At the r2SCAN level, RbWTe3 (space group P63/mmc, hexagonal) shows a largest atomic moment of 1.03 μB, a magnetisation of 0.06 T, a size of the spin polarisation at Fermi level of 42 % and a lead of parallel spins over the best other order of 22 meV per magnetic atom.
At the r2SCAN level, YGaAl (space group Pnma) shows a volume of 20.5 Å³/atom.
At the r2SCAN level, ScRhS3 (space group C2/m, monoclinic) shows a volume of 19.2 Å³/atom.
At the PBE level, K2HgSn (space group Cmcm, orthorhombic) shows a density of 4.23 g/cm³, an energy above competing phases of 10 meV/atom and a cohesive energy of 1.54 eV/atom.
According to r2SCAN, LiLaAu2 (space group Fm-3m) has a formation energy of -0.69 eV/atom.
According to r2SCAN+rVV10, vanadium(II) chloride (VCl2) (space group P-31c, trigonal) has a volume of 20.7 Å³/atom.
According to HSE06, CsBeF3 (space group Pnma, orthorhombic) has a calculated least direct gap of 8.74 eV, a density of 3.45 g/cm³ and an energy above competing phases of -11 meV/atom.
At the PBE level, sodium orthothioborate (Na3BS3) (space group P-1, triclinic) shows a volume of 21.2 Å³/atom. As measured, Na3BS3 (C2/c) has a volume of 20.90 Å³/atom (diffraction).
According to HSE06, BaCuS2 (space group Cmce, orthorhombic) has a calculated least direct gap of 1.36 eV.
At the a Pourbaix diagram (r2SCAN+U, with tabulated energies of ions and oxides) level, MnNb2O7 (space group C2/c, monoclinic) shows a largest share of its atoms other than O and H that dissolve or leave as gas at pH 0 from 1.23 to 1.8 V of 33 %, a volume of the solids with oxygen that it turns into where it is least stable at pH 0 from 1.23 to 1.8 V, over its own of 0.8 and a largest driving force to decompose in water at pH 0 from 1.23 to 1.8 V of 0.11 eV per atom.
According to r2SCAN, GdPd2Pt2 (space group Cmmm, orthorhombic) has a magnetic moment of 1.40 μB/atom.
At the PBE level, HoTl (space group Cmcm, orthorhombic) shows a formation energy of -0.30 eV/atom.
At the r2SCAN level, Mg2Sn5 (space group I-4m2, tetragonal) shows a density of 4.78 g/cm³, an energy above competing phases of 169 meV/atom, a cohesive energy of 2.76 eV/atom and a states at Fermi level of 0.35 per eV per atom.
According to HSE06, NaLaTi2O6 (space group I-42m) has a volume of 11.4 Å³/atom.
At the r2SCAN level, CoNi5In2 (space group Amm2) shows a volume of 12.8 Å³/atom.
According to HSE06, Li7MoTc5O24 (space group Pmn21, orthorhombic) has a calculated least direct gap of 3.67 eV.
According to r2SCAN+rVV10, from the Fermi surface, LaRuSi (space group P4/nmm) has a mean plasma frequency of 3.58 eV.
At the the learned potential PET-OMATPES, at its own relaxed structure and not DFT's level, chromium arsenate (CrAsO4) (space group I41md, tetragonal) shows a volume, as a learned potential alone relaxes it of 9.59 Å³ per atom, a formation energy, as a learned potential alone relaxes it of -1.784 eV per atom and an energy above rivals, as a learned potential alone relaxes it of 8 meV per atom.
At the r2SCAN+U+rVV10 level, FeTiO3Br (space group Pmm2, orthorhombic) shows a magnetic moment of 0.00 μB/atom.
At the PBE level, Heusler DyPd2Sn shows a formation energy of -0.86 eV/atom.
According to PBE, SrLa2FeO5 (space group I4/mcm, tetragonal) has a largest atomic moment of 3.06 μB, a magnetisation of 0.34 T, a size of the spin polarisation at Fermi level of 100 % and a lead of parallel spins over the best other order of 15 meV per magnetic atom.
According to r2SCAN+rVV10, MgAu7Sb (space group Amm2, orthorhombic) has a density of 14.95 g/cm³, an energy above competing phases of 66 meV/atom, a cohesive energy of 3.60 eV/atom and a states at Fermi level of 0.33 per eV per atom.
At the r2SCAN+U level, AgNiF5 (space group C2/c, monoclinic) shows a largest atomic moment of 1.68 μB, a magnetisation of 0.00 T and a lead of parallel spins over the best other order of -9 meV per magnetic atom.
At the r2SCAN+rVV10 level, TlTe2 (space group Pmmm) shows a calculated band gap of 0.00 eV.
At the r2SCAN level, Ca2MnS3 (space group P-3m1) shows a formation energy of -1.96 eV/atom.
At the HSE06+D3 level, KCu3Te2 (space group R-3m, rhombohedral) (NSP calculation) shows a calculated band gap of 1.23 eV.
According to r2SCAN+rVV10, FeCl4 (space group P2/m) has a formation energy of -0.83 eV/atom.
According to r2SCAN+U+rVV10, W2HI2Br3 (space group C2/m) has a formation energy of -0.32 eV/atom.
At the RPBE level, C-type aluminum metaphosphate (compare: mixture) shows a volume in RPBE of 12.44 Å³ per atom and a formation energy in RPBE of -2.148 eV per atom. As measured, it has a volume of 11.39 Å³/atom (diffraction).
According to PBE, double perovskite calcium magnesium tungstate has a formation energy of -2.75 eV/atom.
According to r2SCAN+U, FeB2O4 (space group R-3, rhombohedral) has a volume of 8.6 Å³/atom.
At the PBE level, cesium antimonide (Cs3Sb) (space group Pm-3m, cubic) shows a volume of 110.3 Å³/atom.